DFT results

| Formula | Space group | Case | Theory | Remark | Result | experiment |
|---|---|---|---|---|---|---|
| monoclinic HfNbCrN3 | C2/m | - | DFT (PBEsol) | not the ground state | N(E) within ~0.4 eV of EF 0.434 states/eV per atom; near-EF spin polarization 3.49 %; G_VRH 142.0 GPa; Young's modulus (Voigt–Reuss–Hill average) 363.8 GPa; largest single-site spin moment (m_max) 2.056 μB; Poisson's ratio νH in the Hill approximation 0.281 | - |
| Ca2Zn3Ga4Al | P-4m2 | neutral Zn-on-Ga antisite (site 2 of 3), 40-atom cell | DFT (PBEsol) | - | N(E) within ~0.4 eV of EF 0.291 states/eV per atom | - |
| Mo2RhPt | P4/mmm | neutral Pt-on-Mo antisite, 32-atom cell, from the pure elements | DFT (r2SCAN) | - | defect formation enthalpy ΔHf 0.18 eV | - |
| Fr2SbAs2 | C2/m | - | hybrid DFT (HSE06) | - | mean nearest-neighbour (NN) distance of antimony for a coordination number of 2 2.576 angstrom; mean nearest-neighbour (NN) distance of arsenic for a coordination number of 2 2.478 angstrom | - |
| monoclinic TaPt2S3Se3 | Cm | - | rVV10 | - | compression modulus 45 GPa | - |
| monoclinic V4Rh | C2/m | (0 0 1) surface, 15.7 Å thick | HISS | doubtful: it includes the strain energy of another functional's geometry | surface formation energy 3.04 J/m^2 | - |
| Mg3Sc4Se8 | C2/m | Co substituting for Mg (site 1 of 2), 1 in 6 | DFT (r2SCAN) | - | N(E) within ~0.4 eV of EF 0.235 states/eV per atom | - |
| monoclinic ordered Zr0.5Ti0.5SeS | P2/m | - | SOGGA11 | doubtful: the gap is so narrow that the bands may be crossed or inverted | calculated band gap 0.14 eV | - |
| hexagonal Bi2Ge3O9 | P63/m | Mn dopant on a Bi site (Mn_Bi), 1 in every 4 substituted | hybrid DFT (HSE06) | - | calculated widest band gap in the vicinity of the Fermi level 3.597 eV; calculated electronic gap between occupied and empty levels 3.597 eV; M_tot per cell 4 μB; largest single-site spin moment (m_max) 3.358 μB | - |
| monoclinic Rb2ZrCl2I4 | C2/m | - | DFT (r2SCAN) | doubtful | reciprocal of the direction-averaged inverse hole effective mass 1.317 m_e | - |
| tetragonal MgGa2GeN4 | I-42m | - | DFT (PBEsol) | - | reciprocal of the direction-averaged inverse hole effective mass 0.485 m_e; G_VRH 92.92 GPa; Young's modulus (Voigt–Reuss–Hill average) 236.4 GPa; single-crystal elastic constant C11 252.1 GPa; single-crystal elastic constant C12 128.4 GPa | - |
| orthorhombic Sr2CaWN4 | Pmn21 | Ta dopant on a W site (Ta_W), 1 in every 4 substituted | vdW-DF-C09 | doubtful: the moment doesn't fit the electron count, so bands are partly filled on this k-mesh | M_tot per cell 0.661 μB; largest single-site spin moment (m_max) 0.205 μB | - |
| Hf5Te8 | C2/m | - | DFT (r2SCAN) | - | unit cell dimension a 13.31 angstrom; b-axis lattice constant 8.093 angstrom; c-axis lattice parameter 9.604 angstrom | - |
| 12H-CdI2 | P-3m1 | sheet, 2 layers | r²SCAN+D3(BJ) | - | calculated minimum direct band gap 2.972 eV | CdI2 (P63mc): smallest direct gap = 3.8 eV (at an unstated temperature, by optical reflectivity, on a single crystal) |
| Fe2Sc4Si3Ge | Cm | - | DFT (PBEsol) | - | N(E) within ~0.4 eV of EF 0.720 states/eV per atom; mixing energy relative to FeSc2Si2 and FeSc2Ge2 in the Immm structure 2.496 meV/atom | - |
| trigonal RuCu3Al6 | P3m1 | neutral Cu monovacancy (V_Cu) (site 3 of 3), relative to the pure elements, supercell of 30 atoms | MS-PBEl | doubtful: it includes the strain energy of another functional's geometry | defect formation enthalpy ΔHf 1.48 eV | - |
| tetragonal NdRu2Ge2 | I4/mmm | (1 0 0) surface, 6.3 Å thick | vdW-DF2 | - | WF 4.01 eV | - |
| monoclinic ordered CuAlS0.5Te1.5 | C2 | - | DFT (PBEsol) | - | compression modulus 64 GPa | - |
| trigonal Y3ZnGa2 | P-3m1 | neutral Y monovacancy (V_Y) (next to 7 Ga and 1 Zn), 36-atom host supercell | hybrid DFT (HSE06) | - | N(E) within ~0.4 eV of EF 0.472 states/eV per atom | - |
| orthorhombic Hf2Zr2CN | Cmmm | (1 0 0) surface, 15.1 Å thick | hybrid DFT (HSE06) | - | calculated band gap 0.00 eV | - |
| orthorhombic HfWPd2Si2 | Pmn21 | - | DFT (PBEsol) | doubtful: the cell and its end members may not have kept one structure | mixing energy relative to WPdSi and HfPdSi in the Pnma structure -8.696 meV/atom | - |
| tetragonal ordered Mg0.5Cd0.25Zn0.25O | I-42m | (1 0 0) surface, 11.8 Å thick | DFT (LDA) | - | calculated band gap 0.15 eV | - |
| monoclinic Rb2Se5 | C2/m | - | WC | - | compression modulus 21 GPa | - |
| tetragonal ordered In0.4Al0.6N | I-4m2 | neutral Al antisite on the In site (Al_In), relative to the pure elements, supercell of 50 atoms | DFT (LDA) | doubtful: it includes the strain energy of another functional's geometry | defect formation enthalpy ΔHf -2.86 eV | - |
| YbRu2Si2 | - | (100)-oriented film, thickness of about 8 Å, with substitution of the outermost Ru by Fe | hybrid DFT (HSE06) | - | WF 3.80 eV | - |
| trigonal Ru2RhAl3 | P-3m1 | (10-10) surface, 10.9 Å thick | DFT (r2SCAN) | - | WF 4.47 eV | - |
| tetragonal Sc3RuAg2 | P4/mmm | - | DFT (PBEsol) | - | V/N 18.1 A^3/atom | - |
| cubic Sr2RuAlO6 | Fm-3m | Ba dopant on a Sr site (Ba_Sr), 1 in every 8 substituted | DFT (r2SCAN) | not the ground state | M_tot per cell 12 μB; largest single-site spin moment (m_max) 1.957 μB | - |
| monoclinic CaV2O6 | C2/c | (0 1 0) surface, 9.8 Å thick | DFT (PBEsol) | - | electron affinity χ 4.72 eV | - |
| tetragonal ordered AlP0.5Sb0.5 | I-42d | As dopant on a Sb site (As_Sb), 1 in every 16 substituted | DFT (PBEsol) | - | calculated widest band gap in the vicinity of the Fermi level 1.102 eV; calculated electronic gap between occupied and empty levels 1.102 eV | - |
| tetragonal ZrVGe | I4/mmm | (0 0 1) surface, 14.4 Å thick | DFT (r2SCAN) | - | WF 2.96 eV | - |
| La3IrPt2 | C2/m | (100) surface, 20.6 Å film | DFT (r2SCAN) | - | average nearest-neighbor distance 2.882 angstrom; slab thickness d between the centres of the outermost atoms 19.05 angstrom; minimum nearest-neighbour distance 2.820 angstrom | - |